At the Stillinger-Weber (force field) level, CdHgS2 in R3m (at 3 GPa) shows a volume of 24 Å³/atom.

According to PET-OMat-S (machine-learned potential), Al2CO in R-3m has a volume of 10 Å³/atom.

According to PET-OMat-S (machine-learned potential), Au1 Mg2 Nb1 Pd2 in I4/mmm has a volume of 17 Å³/atom.

At the GGA-PBEsol level, HfRh4Zn2Si in P4/mmm shows a volume of 14 Å³/atom.

According to r²SCAN, B2 N1 Rh2 Sr1 in I4/mmm (pressure: 5 GPa) has a volume of 12 Å³/atom.

At the rMS-RPBEl level, Br6 K1 Na1 Te1 in P312 shows a volume of 43 Å³/atom.

According to r²SCAN+D4+SOC, AuIn3As2Te2 in P-4m2 has a volume of 30 Å³/atom.

According to MACE-MPA-0+D3(BJ) (machine-learned potential), Ag1 C1 N1 O1 in Cmcm (biaxially strained by +1% in the (100) plane) (remark: doubtful: it relaxed to a cell whose proportions differ from the given one's by over 8%) has a volume of 16 Å³/atom.

Measurements on unstrained CaO (Fm-3m) find a volume of 13.92 Å³/atom (300 K, diffraction). According to r²SCAN+D3(BJ), rock-salt CaO in Fm-3m (uniaxial [110] strain of +0.8%) has a volume of 14 Å³/atom.

According to PET-OMAD-S (machine-learned potential), ordered Si0.5Sn0.5 in Pmma (biaxially strained by +2.4% in the (001) plane) has a volume of 27 Å³/atom.

According to HSE, Pd1 Sr2 Zn1 in R3m has a volume of 34 Å³/atom.

At the r²SCAN level, ordered InP0.8Sb0.2 in I-4m2 (biaxially strained by -1% in the (001) plane) shows a volume of 27 Å³/atom.

At the r²SCAN level, ordered Na0.5Li1.5BeTe0.5S1.5 in Cm shows a volume of 18 Å³/atom.

As measured, GeO2 (P3121) has a volume of 13.53 Å³/atom (diffraction). At the rigid-ion Morse (force field) level, hexagonal GeO2 shows a volume of 17 Å³/atom.

According to rev-vdW-DF2, In1 N1 Ti1 Y2 in P4/mmm has a volume of 20 Å³/atom.

At the r²SCAN level, Ga2 S2 Te1 in I41md shows a volume of 26 Å³/atom.

According to DFT-LDA, Br2 Fr1 K2 O1 Rb1 in I4mm has a volume of 32 Å³/atom.

At the SOGGA level, TlAt in Fm-3m shows a volume of 42 Å³/atom.

At the SevenNet-0 (machine-learned potential) level, Co4 Rh1 Ta3 in Cmmm shows a volume of 14 Å³/atom.

At the r²SCAN level, O6 Sc1 Y3 in R-3 shows a volume of 14 Å³/atom.

In the lab, unstrained BAs (F-43m) shows a volume of 13.63 Å³/atom (diffraction). According to BEEF-vdW, wurtzite BAs in P63mc (+0.5% biaxial strain in the (10-10) plane) has a volume of 14 Å³/atom.

At the HSE level, ordered AlP0.6Sb0.4 in R3m shows a volume of 24 Å³/atom.

At the DFT-LDA level, ReAlPb in I4mm shows a volume of 17 Å³/atom.

According to mBEEF, In1 Ni1 Si2 Y1 in I-4m2 has a volume of 17 Å³/atom.

At the PET-OMat-S+D3(BJ) (machine-learned potential) level, Al1 B4 N5 in Imm2 (biaxially strained by +2% in the (001) plane) shows a volume of 7 Å³/atom.

According to PET-OMAD-S (machine-learned potential), Ag1 N1 Pd1 Sr2 in P4/mmm has a volume of 22 Å³/atom.

At the HSE level, ordered Sr0.5Ca0.5SnO3 in Amm2 shows a volume of 13 Å³/atom.

According to r²SCAN, Li6Ag2B in Fm-3m has a volume of 16 Å³/atom.

According to HSE12s, Ba5Ga in P4/mmm has a volume of 56 Å³/atom.

According to GGA-PBEsol, La2W4Pb3SiC2 in I4mm has a volume of 19 Å³/atom.

In experiments on Hg1 Te1 (F-43m), the volume is 33.85 Å³/atom (diffraction). At the PBEsol+D3(BJ) level, Hg1 Te1 in P42/mnm shows a volume of 36 Å³/atom.

According to MACE-MPA-0 (machine-learned potential), Al1 Ru4 Ti3 in Pmmm has a volume of 14 Å³/atom.